First-principles data

## NiPt in Pmma, at 9 GPa
PBEsol+SOC results
density of states within about 0.2 eV of the Fermi level: 1.667 states/eV per atom
largest spin moment on one atom: 0.584 μB
largest orbital moment on one atom, in size: 0.077 μB
experimental value: Ni0.5Pt0.5 (alloy, Fm-3m) at ambient pressure: ordered moment 0.28 μB (for Ni, magnetic diffuse neutron scattering)

## CrIr7 in Fm-3m, ε_biax = -1.5% in the (111) plane
r2SCAN meta-GGA results
density of states within about 0.2 eV of the Fermi level: 0.746 states/eV per atom
spin polarisation near the Fermi level: 19.65 %
largest spin moment on one atom: 2.635 μB

## RuCo6 in C2/m
DFT (PBEsol) results
density of states within about 0.2 eV of the Fermi level: 1.454 states/eV per atom
spin polarisation near the Fermi level: -27.83 %
largest spin moment on one atom: 1.680 μB

## Ca2AuCu4As3 in P-4m2, +2.4% biaxial strain in the (001) plane, other dimensions held
DFT (PBEsol) results
density of states within about 0.2 eV of the Fermi level: 0.340 states/eV per atom
mean in-plane stress, positive in tension: 3.974 GPa

## TaNbMoS6 in Cm
DFT-LDA results
remark: doubtful
density of states within about 0.2 eV of the Fermi level: 0.325 states/eV per atom

## Ni2CoCuIn2 in P3m1, ε_biax = +3% in the (0001) plane
TM results
density of states within about 0.2 eV of the Fermi level: 0.552 states/eV per atom
spin polarisation near the Fermi level: -16.87 %
largest spin moment on one atom: 1.212 μB

## MgHfNi4 in F-43m
r2SCAN meta-GGA results
density of states within about 0.2 eV of the Fermi level: 0.669 states/eV per atom
shear modulus (Hill average): 79.44 GPa
Young's modulus (Hill average): 206.6 GPa
elastic constant C11: 252.2 GPa
elastic constant C12: 132.1 GPa
elastic constant C44: 95.79 GPa

## TiNbGa2As2 in P4mm
DFT (PBEsol) results
density of states within about 0.2 eV of the Fermi level: 0.485 states/eV per atom
shear modulus (Hill average): 66.00 GPa
Young's modulus (Hill average): 169.4 GPa
elastic constant C11: 214.7 GPa
elastic constant C12: 113.2 GPa
elastic constant C13: 74.04 GPa

## Ti2TaAl in P4/mmm
mBEEF results
density of states within about 0.2 eV of the Fermi level: 0.983 states/eV per atom
mean Fermi velocity: 3.614 10⁵ m/s

## AgMnF3 in Pm-3m, in the AgZnF3 lattice
DFT-LDA results
density of states within about 0.2 eV of the Fermi level: 0.206 states/eV per atom
spin polarisation near the Fermi level: 68.05 %
largest spin moment on one atom: 3.850 μB

## RuFeIr4 in Pmmm
optB88-vdW results
density of states within about 0.2 eV of the Fermi level: 1.025 states/eV per atom
spin polarisation near the Fermi level: -1.20 %
largest spin moment on one atom: 2.187 μB

## Fe2Ir4Pt3 in C2/m
DFT (PBEsol) results
remark: not the ground state
density of states within about 0.2 eV of the Fermi level: 1.099 states/eV per atom
spin polarisation near the Fermi level: 5.09 %
largest spin moment on one atom: 2.692 μB

## HfTaSnTe6 in P3m1, +2% uniaxial strain along [11-20]
HSE06+D3(BJ) results
density of states within about 0.2 eV of the Fermi level: 0.253 states/eV per atom

## Ta2Mn2Cr3Ru in Pmmm
rMS-RPBEl results
remark: doubtful
density of states within about 0.2 eV of the Fermi level: 0.535 states/eV per atom
spin polarisation near the Fermi level: 68.35 %
largest spin moment on one atom: 3.481 μB

## full-Heusler MnCo2Al, ε_biax = -1.6% in the (110) plane
v2-sregTM results
density of states within about 0.2 eV of the Fermi level: 0.461 states/eV per atom
mean Fermi velocity: 1.716 10⁵ m/s
spin polarisation near the Fermi level: 90.76 %
largest spin moment on one atom: 2.560 μB

## MgCuO2 in I4mm
HSE06+D3(BJ) results
remark: doubtful
density of states within about 0.2 eV of the Fermi level: 0.133 states/eV per atom

## GeSiC2 in R3m, at a pressure of 1.5 GPa
r²SCAN+rVV10 results
density of states within about 0.2 eV of the Fermi level: 0.163 states/eV per atom

## Sn3Si2 in R-3m, at a pressure of 2 GPa
DFT (PBEsol) results
density of states within about 0.2 eV of the Fermi level: 0.082 states/eV per atom

## TaCo2Al5 in I4/mmm
AM05 results
density of states within about 0.2 eV of the Fermi level: 0.224 states/eV per atom

## Ti4C3O in Cmmm
MGGAC results
density of states within about 0.2 eV of the Fermi level: 0.299 states/eV per atom

## Ru3Pt2Ag in Cm, -1% biaxial strain in the (001) plane
DFT (PBEsol) results
density of states within about 0.2 eV of the Fermi level: 1.093 states/eV per atom
energy relative to the unstrained cell: 4.971 meV/atom
mean in-plane stress, positive in tension: -5.658 GPa

## Ti2SiMoC4 in P3m1
DFT-LDA results
density of states within about 0.2 eV of the Fermi level: 0.293 states/eV per atom

## Zr5MnRh4 in P4/mmm, in the Ti5MnRh4 lattice
r2SCAN meta-GGA results
density of states within about 0.2 eV of the Fermi level: 0.657 states/eV per atom

## Sc4Ag2TlAl in R-3m
DFT (PBEsol) results
density of states within about 0.2 eV of the Fermi level: 0.829 states/eV per atom

## Hf2S2SeTe in Cm, at a pressure of 4 GPa
DFT-LDA results
density of states within about 0.2 eV of the Fermi level: 0.109 states/eV per atom

## Ca3LaSe4 in Cmmm
r²SCAN-L results
density of states within about 0.2 eV of the Fermi level: 0.297 states/eV per atom

## Fe4IrNiSi2 in P-4m2
r2SCAN meta-GGA results
density of states within about 0.2 eV of the Fermi level: 0.357 states/eV per atom
spin polarisation near the Fermi level: 9.85 %
largest spin moment on one atom: 2.977 μB
orbital moment of the most magnetic element: 0.044 μB

## CaPdSn2 in Cmcm, at a pressure of 4 GPa
r2SCAN meta-GGA results
density of states within about 0.2 eV of the Fermi level: 0.307 states/eV per atom

## MnRhNiIn in Pmmm
r2SCAN meta-GGA results
density of states within about 0.2 eV of the Fermi level: 0.310 states/eV per atom
mean Fermi velocity: 5.330 10⁵ m/s
spin polarisation near the Fermi level: 16.41 %
shear modulus (Hill average): 60.32 GPa
Young's modulus (Hill average): 160.4 GPa
largest spin moment on one atom: 4.102 μB

## FeMn in Pmma
mBEEF results
density of states within about 0.2 eV of the Fermi level: 1.165 states/eV per atom
mean Fermi velocity: 3.001 10⁵ m/s

## cerium oxytelluride in I4/mmm
PBEsol+SOC results
density of states within about 0.2 eV of the Fermi level: 2.259 states/eV per atom
largest spin moment on one atom: 0.861 μB
largest orbital moment on one atom, in size: 0.793 μB

## Lu2Mo2C3 in C2/m, ε_biax = -1.5% in the (001) plane
DFT (PBEsol) results
density of states within about 0.2 eV of the Fermi level: 0.283 states/eV per atom
energy relative to the unstrained cell: 7.632 meV/atom
mean in-plane stress, positive in tension: -5.977 GPa